First-principles data

Formula  Symmetry  System  Functional  Remark  Result  lab value
V₄CoNi₃Si₄  Pmm2  at p = 4 GPa  r2SCAN meta-GGA  -  D(E) averaged from about 0.4 eV below to about 0.4 eV above EF 0.556 states/eV per atom  -
CuPdAu₂In  P3m1  -  r2SCAN meta-GGA  -  D(E) averaged from about 0.4 eV below to about 0.4 eV above EF 0.344 states/eV per atom  -
La₂PdAuAg₄  P1  ordering with P1 symmetry, 67% of pairs unlike  GGA-PBEsol  -  D(E) averaged from about 0.4 eV below to about 0.4 eV above EF 0.360 states/eV per atom; energy relative to the ordered C2 structure 1.297 meV atom⁻¹  -
LaRh₆Ge₄  P-6m2  -  LDA+SOC  -  D(E) averaged from about 0.4 eV below to about 0.4 eV above EF 0.427 states/eV per atom  -
Pt₃PdSe₈  R-3m  -  rMS-RPBEl  -  D(E) averaged from about 0.4 eV below to about 0.4 eV above EF 0.129 states/eV per atom  -
Nb₁₁V  Cmmm  -  r2SCAN meta-GGA  -  D(E) averaged from about 0.4 eV below to about 0.4 eV above EF 1.403 states/eV per atom; G_Hill 26.22 GPa; modulus of elasticity (Hill average) 74.91 GPa; ν_VRH 0.429; longitudinal sound speed in the polycrystalline material 4.995 km s⁻¹; shear sound speed (polycrystalline) 1.766 km s⁻¹  -
La₄SbS₇  P-4m2  in the La₄AsS₇ lattice  r2SCAN+SOC  -  D(E) averaged from about 0.4 eV below to about 0.4 eV above EF 0.195 states/eV per atom  -
MnAl₆  Cmcm  shear strain of +2.4% between the [001] and [100] directions  HISS  -  D(E) averaged from about 0.4 eV below to about 0.4 eV above EF 0.205 states/eV per atom  -
L10 PtFe  -  -  WC  not the ground state  D(E) averaged from about 0.4 eV below to about 0.4 eV above EF 1.174 states/eV per atom; largest single-site spin moment (m_max) 2.782 μB; magnetocrystalline anisotropy energy (MAE, easy axis positive) -1.479 meV atom⁻¹; magnetocrystalline anisotropy energy density (positive for an easy axis) -17.55 MJ/m³; orbital moment m_orb of the most strongly magnetic element 0.088 μB  ordered moment 2.8 μB (for Fe, by neutron diffraction, on a bulk sample); PtFe (L1_0, P4/mmm): magnetic anisotropy constant 7 MJ/m³ (uniaxial)
Al₂Ni  I4/mcm  -  OFR2  -  D(E) averaged from about 0.4 eV below to about 0.4 eV above EF 0.392 states/eV per atom  -
Zr₂FeSi₃  P6₃/mmc  -  optB86b-vdW  -  D(E) averaged from about 0.4 eV below to about 0.4 eV above EF 0.666 states/eV per atom  -
FeAl₁₂  Im-3  -  r2SCAN meta-GGA  -  D(E) averaged from about 0.4 eV below to about 0.4 eV above EF 0.321 states/eV per atom  -
VSn3Se8  P-3m1  -2.25% biaxial strain in the (0001) plane, other dimensions held  rev-vdW-DF2  -  D(E) averaged from about 0.4 eV below to about 0.4 eV above EF 0.330 states/eV per atom; DOS spin polarization near EF 55.74 %; largest single-site spin moment (m_max) 1.373 μB; energy relative to the unstrained structure 10.52 meV atom⁻¹; mean in-plane stress (negative in compression) -3.140 GPa  -
C₄N₅S₃  P-1  +2% uniaxial strain parallel to [010]  DFT-LDA  -  D(E) averaged from about 0.4 eV below to about 0.4 eV above EF 0.184 states/eV per atom  -
MgGeAl₂In₂Te₈  Cm  -  GGA-PBEsol  -  D(E) averaged from about 0.4 eV below to about 0.4 eV above EF 0.207 states/eV per atom  -
Ti₄CoCu₈Al₃  P4/mmm  at p = 16 GPa  HSE06 hybrid DFT  doubtful: the cell isn't fully relaxed  D(E) averaged from about 0.4 eV below to about 0.4 eV above EF 0.380 states/eV per atom; DOS spin polarization near EF 6.44 %; largest single-site spin moment (m_max) 2.214 μB  -
La₂AgPtGa₄Al₈  I4/mmm  -  vdW-DF3-opt1  -  D(E) averaged from about 0.4 eV below to about 0.4 eV above EF 0.257 states/eV per atom  -
Ag₃AlS₄  Amm2  -  r2SCAN meta-GGA  -  D(E) averaged from about 0.4 eV below to about 0.4 eV above EF 0.545 states/eV per atom; energy relative to the ordered I-42m structure 13.49 meV atom⁻¹  -
Hf₂CoNiSi₂Ge₂  P1  ordering with P1 symmetry, 38% of pairs unlike  r2SCAN meta-GGA  -  D(E) averaged from about 0.4 eV below to about 0.4 eV above EF 0.359 states/eV per atom; total energy with respect to the Pm configuration with 75% unlike-atom pairs -4.933 meV atom⁻¹  -
Mg2Pd5Ag3Au2  Cm  -  GGA-PBEsol  -  D(E) averaged from about 0.4 eV below to about 0.4 eV above EF 0.377 states/eV per atom  -
Sr₃LaTa₂Fe₂O₁₂  P1  ferromagnetic order  GGA-PBEsol  -  D(E) averaged from about 0.4 eV below to about 0.4 eV above EF 0.269 states/eV per atom; DOS spin polarization near EF -98.87 %; largest single-site spin moment (m_max) 3.711 μB  -
Zr₈Co₂N  C2/m  -1.2% uniaxial strain parallel to [010]  r2SCAN meta-GGA  doubtful: the average over energy may be far from the value at the Fermi level itself, and can even change the other way  D(E) averaged from about 0.4 eV below to about 0.4 eV above EF 0.887 states/eV per atom  -
In₇NAs₃Sb₃  R3m  -  r2SCAN meta-GGA  -  D(E) averaged from about 0.4 eV below to about 0.4 eV above EF 0.097 states/eV per atom  -
PuRu₂Si₂  Fmmm  biaxial ε∥ = +3.6%, (001) plane  MVS  not the ground state  D(E) averaged from about 0.4 eV below to about 0.4 eV above EF 0.526 states/eV per atom; largest single-site spin moment (m_max) 4.881 μB  -
CoAg₆Al  P4/mmm  -  GGA-PBEsol  -  D(E) averaged from about 0.4 eV below to about 0.4 eV above EF 0.596 states/eV per atom; largest single-site spin moment (m_max) 1.664 μB  -
Hf₄WS₄Se₆  P3m1  -  rev-vdW-DF2  doubtful: the average over energy may be far from the value at the Fermi level itself, and can even change the other way  D(E) averaged from about 0.4 eV below to about 0.4 eV above EF 0.226 states/eV per atom  -
Pd₅AuSn₃  P6₃/mcm  -  HSE12  -  D(E) averaged from about 0.4 eV below to about 0.4 eV above EF 0.231 states/eV per atom  -
NiPdZn₁₀  Imm2  -  vdW-DF3-opt1  -  D(E) averaged from about 0.4 eV below to about 0.4 eV above EF 0.282 states/eV per atom  -
La₄Ni₃PtO₁₀  P-1  -  GGA-PBEsol  -  D(E) averaged from about 0.4 eV below to about 0.4 eV above EF 0.218 states/eV per atom; DOS spin polarization near EF -31.71 %; largest single-site spin moment (m_max) 1.264 μB  -
Nb₄MoGe₃  I4/mcm  -  vdW-DF-cx  -  D(E) averaged from about 0.4 eV below to about 0.4 eV above EF 0.594 states/eV per atom  -
W₃GaC₂  P6₃/mmc  biaxial ε∥ = -0.8%, (0001) plane  DFT-LDA  -  D(E) averaged from about 0.4 eV below to about 0.4 eV above EF 0.609 states/eV per atom  -
HfZr₂NbSe₈  P2/m  -  r2SCAN+rVV10  -  D(E) averaged from about 0.4 eV below to about 0.4 eV above EF 0.298 states/eV per atom  -